Calculated properties

- AlO₃Sc (Cm), -1.6% uniaxial deformation along [100]: rigid-ion Morse (force field) volume 10.5 Å³ per atom [measured: unstrained AlO3Sc (Pnma): volume = 9.30 Å³/atom (283 K, diffraction)]
- MnTe (P63/mmc), +2.4% biaxial strain in the (0001) plane: SevenNet-0 (machine-learned potential) volume 24.4 Å³ per atom [measured: unstrained MnTe (Fm-3m): volume = 26.73 Å³/atom (diffraction)]
- Co₅Ir₂Ni (C2/m), -1.6% uniaxial deformation along [100]: MACE-MPA-0 (machine-learned potential) energy relative to the unstrained cell 3.419 meV/atom, uniaxial stress, positive in tension -5.681 GPa
- Cu3NiO3 (R-3c): r2SCAN meta-GGA net moment 0.43 μB per atom
- C₄GeSi₅ (R3m): GFN1-xTB (tight binding) density of states within about 0.2 eV of the Fermi level 0.173 states/eV per atom, elastic constant C11 236.9 GPa, elastic constant C12 77.20 GPa, elastic constant C13 28.51 GPa, elastic constant C33 118.5 GPa, elastic constant C44 -30.63 GPa
- Al₃NP₂ (I4̄m2): r2SCAN meta-GGA elastic constant C33 146.8 GPa, elastic constant C44 78.97 GPa, Poisson's ratio (Hill average) 0.266, Vickers hardness (empirical estimate) 9.612 GPa, longitudinal speed of sound in a polycrystal 8.697 km/s, transverse speed of sound in a polycrystal 4.911 km/s
- Fe2PCl (P4mm): DFT-LDA net moment 1.05 μB per atom
- Li₇NbO₆ (R3): DFT (PBEsol) hole mass (harmonic mean over directions) 1.183 m_e
- BaCs₂S₄Zr (P3̄m1): RPBE energy of formation -1.48 eV per atom
- Al₉CdMnMo (P6̄m2): MACE-MPA-0 (machine-learned potential) (remark: doubtful: it relaxed to a cell whose proportions differ from the given one's by over 8%) energy of formation -0.03 eV per atom
- rock salt CrN (Fm3̄m), -3% uniaxial deformation along [111]: r2SCAN meta-GGA (remark: not the ground state) mean Fermi velocity 2.559 10⁵ m/s, spin polarisation near the Fermi level 74.71 %, largest spin moment on one atom 2.834 μB [measured: unstrained CrN (Fm-3m): ordered moment = 2.4 μB (for Cr, in the orthorhombic phase below the Néel point, by neutron diffraction)]
- AlCoIrTi (P4mm), with the lattice vectors of TiCoNiAl: DFT (PBE) resistivity times mean free path, ρλ (in the basal plane) 12.40 10⁻¹⁶ Ω m², resistivity times mean free path, ρλ (along c) 51.99 10⁻¹⁶ Ω m²
- AlInN₂ (Pmc2₁): DFT (PBEsol) volume 12.8 Å³ per atom
- N₄Sn₃ (P31c): PET-OMAD-S (machine-learned potential) (remark: without LO-TO splitting) top optical phonon 757 cm⁻¹
- Si₇Sn (P4̄3m): B3LYP calculated band gap 1.31 eV
- IrMoSi (F4̄3m): DFT (PBE) energy of formation -0.28 eV per atom
- Cu₂PdSn (P2₁/m), +1% (001) biaxial strain, out-of-plane dimension fixed: PET-OMAD-S (machine-learned potential) energy relative to the unstrained cell 2.505 meV/atom, mean in-plane stress, positive in tension 2.677 GPa
- MgO₈Ta₂Ti (P2): MACE-MPA-0 (machine-learned potential) bulk modulus 156 GPa
- PbS (P6₃/mmc), starting from the NiAs-type structure: DFT-LDA calculated band gap 0.00 eV [measured: PbS (galena, Fm-3m): band gap = 0.4 eV]
- HfO₈Ti₂W (C222), +3% (001) biaxial strain, out-of-plane dimension fixed: DFT (PBEsol) mean distance to the nearest neighbour 1.991 Å, shortest distance from Ti to its first shell of neighbours 1.988 Å, longest distance from Ti to its first shell of neighbours 2.086 Å
- Ag₃Ta (Pm3̄m): PET-MAD-S 1.6 (machine-learned potential) lowest optical phonon at the zone centre (negative if imaginary) 95.12 cm⁻¹
- NiSi2 (Fm-3m), -1.5% uniaxial strain along [001]: RPBE volume 13.6 Å³ per atom [measured: unstrained NiSi2 (Fm-3m): volume = 13.17 Å³/atom (diffraction)]
- Y4Al4Ge3Si (Amm2), +3% biaxial strain in the (001) plane: DFT (PBEsol) longest distance from Ge to its first shell of neighbours 3.099 Å, strain normal to the (001) plane -1.815 %
- Cl₄CrFe (Cm), under biaxial strain of +1.2% in the (001) plane: DFT-LDA density of states within about 0.2 eV of the Fermi level 0.724 states/eV per atom, spin polarisation near the Fermi level -19.72 %, largest spin moment on one atom 3.696 μB, energy relative to the unstrained cell 1.751 meV/atom, mean in-plane stress, positive in tension 1.145 GPa
- Ga4AlAs5 (I-4), -2.4% biaxial strain in the (001) plane: DFT (PBEsol) calculated smallest direct gap 0.783 eV [measured: Al0.2Ga0.8As (alloy, F-43m): band gap = 1.76 eV (film, low temperature, -400 mV bias, photocurrent onset)]
- CdMg₂O₅Zn₂ (R3m), +3% uniaxial deformation along [0001]: r2SCAN meta-GGA lattice constant a 3.250 Å, lattice constant c 42.03 Å, density 4.818 g/cm³, mean distance to the nearest neighbour 1.999 Å, shortest distance from O to its first shell of neighbours 1.964 Å, longest distance from O to its first shell of neighbours 2.236 Å
- Hf₂NaO₆Sc (Amm2): DFT (PBE) (remark: doubtful) hole mass (harmonic mean over directions) 1.805 m_e
- Na₂NbO₆Sb (R3): DFT (PBE) lattice constant a 5.410 Å, lattice constant c 15.99 Å, density 4.383 g/cm³, mean distance to the nearest neighbour 2.053 Å
- diamond (C): DFT (PBE) calculated band gap 4.27 eV [measured: band gap = 5.4 eV (diamond, 0 K)]
- MnSe (P6₃/mmc), +1% uniaxial deformation along [0001]: DFT-LDA largest spin moment on one atom 3.683 μB
- AsBi₄IO₄ (C2/m), -0.75% uniaxial deformation along [001]: r2SCAN meta-GGA longest distance from Bi to its first shell of neighbours 2.451 Å, mean transverse strain 0.162 %
- C₄SiW₃ (P4̄3m): DFT (PBEsol) volume 12.1 Å³ per atom